DFT results

| compound | symmetry | system | observed | theory | remark | result |
|---|---|---|---|---|---|---|
| cubic Sr2AuCu intermetallic | Fm-3m, No. 225 | - | - | SevenNet-l3i5 (machine-learned potential) | - | lowest ω_opt(Γ) (< 0 if imaginary) 30.32 cm^-1 |
| monoclinic Si2SSe3 | Cm, No. 8 | - | - | r2SCAN+rVV10 | - | hole conductivity effective mass (directional harmonic mean) 1.428 mₑ |
| tetragonal SrAu2CuSn intermetallic | I-4m2, No. 119 | - | - | vdW-DF2 | doubtful: it relaxed to a cell whose proportions differ from the given one's by over 8% | V/N 25.6 Å3/atom |
| orthorhombic gallium bismuth oxide GaBiO4 | Cmmm, No. 65 | - | - | HSE | - | calculated band gap 1.09 eV |
| tetragonal Sc3Ni2Cd intermetallic | P4/mmm, No. 123 | - | - | SevenNet-l3i5 (machine-learned potential) | without LO-TO splitting | highest-frequency Γ mode without LO–TO splitting 249 cm^-1 |
| rhombohedral magnesium germanium nitride | R-3m, No. 166 | - | - | PBEsol+D3 | - | Debye characteristic temperature from elastic data 835.8 K |
| trigonal cobalt nickel indium antimonide CoNi2InSb | P3m1, No. 156 | - | - | r²SCAN | - | unit-cell parameter a 4.116 Å; unit cell dimension c 5.205 Å; density 8.978 g/cm³; ⟨d_NN⟩ 2.478 Å |
| tetragonal TiSi3C4 | P-4m2, No. 115 | - | - | GGA-PBEsol | without LO-TO splitting | highest-frequency Γ mode without LO–TO splitting 854 cm^-1 |
| tetragonal In2Al2P3As | P-4m2, No. 115 | - | - | GFN1-xTB (tight binding) | - | lowest ω_opt(Γ) (< 0 if imaginary) 30.71 cm^-1 |
| monoclinic Hg3PI3 | Pm, No. 6 | - | - | r²SCAN | - | lowest ω_opt(Γ) (< 0 if imaginary) 19.77 cm^-1 |
| monoclinic Sr2ZnPBi | P2_1/m, No. 11 | - | - | HSE | - | calculated smallest valence-to-conduction band gap at the same k-point 0.849 eV |
| rhombohedral lanthanum gold oxide LaAuO2 | R-3m, No. 166 | - | - | r²SCAN | - | lowest ω_opt(Γ) (< 0 if imaginary) 82.33 cm^-1; mean electronic dielectric constant ε_∞ 4.750; directionally averaged long-wavelength refractive index 2.179; Δn (n_e − n_o) -0.020 |
| Nb3WMo4 | P4/mmm | - | - | HSE | - | V/N 16.2 Å3/atom |
| monoclinic C2MgN2S2 | P2_1/c, No. 14 | - | - | OFR2 | - | average electron effective mass 1.23 mₑ |
| orthorhombic yttrium nickel boride YNiB2 | Amm2, No. 38 | +0.75% uniaxial strain along [100] | - | r²SCAN | - | unit-cell parameter a 3.857 Å; b 4.783 Å; unit cell dimension c 5.940 Å; density 5.129 g/cm³; ⟨d_NN⟩ 1.968 Å; shortest Y–neighbor distance in the first coordination shell 2.730 Å |
| rhombohedral ZnIn2S4 | R3m | +1.5% biaxial strain in the (0001) plane | unstrained ZnIn2S4 (R3m): volume 22.65 Å³/atom (diffraction) | HSE06+D3 | - | V/N 23.2 Å3/atom |
| TaNbRu4Pt2 | I4/mmm | - | - | HSE | - | D(E) averaged from about 0.2 eV below to about 0.2 eV above E_F 0.476 states/eV per atom |
| tetragonal sodium manganese antimonide NaMnSb | P4/nmm, No. 129 | - | ordered moment 4.08 μB (PbFCl type, for Mn, extrapolated to 0 K) | LDA | - | maximum site-projected spin moment 4.493 Bohr magnetons |
| alpha-PbO2-type germanium oxide | - | +0.75% biaxial strain in the (001) plane | unstrained GeO2 (rutile, P42/mnm): band gap 4.68 eV (10 K, optical absorption) | LAK | - | calculated band gap 2.85 eV |
| WAlSe4 | C2/m | - | - | HSE | - | E_form -0.49 eV/atom |
| hexagonal Hf4InC2Se | P-6m2, No. 187 | - | - | GGA-PBEsol | - | D(E) averaged from about 0.2 eV below to about 0.2 eV above E_F 0.181 states/eV per atom; arithmetic mean of the Voigt and Reuss shear moduli 112.0 GPa; Hill Young's modulus E_H 270.4 GPa; C11 307.0 GPa; C12 72.64 GPa; C13 83.87 GPa |
| La2AsTe | R-3m | -0.5% biaxial strain in the (11-20) plane | - | GGA-PBEsol | - | V/N 30.3 Å3/atom |
| Sc3AuZn3Si2 | P-62m | - | - | PET-MAD-S 1.6 (machine-learned potential) | - | arithmetic mean of the Voigt and Reuss shear moduli 60.81 GPa; Hill Young's modulus E_H 151.5 GPa; C11 164.3 GPa; C12 49.42 GPa; C13 74.75 GPa; C33 170.6 GPa |
| cubic NbRh2Cu intermetallic | Fm-3m, No. 225 | - | - | GGA-PBEsol | - | lowest ω_opt(Γ) (< 0 if imaginary) 179.3 cm^-1 |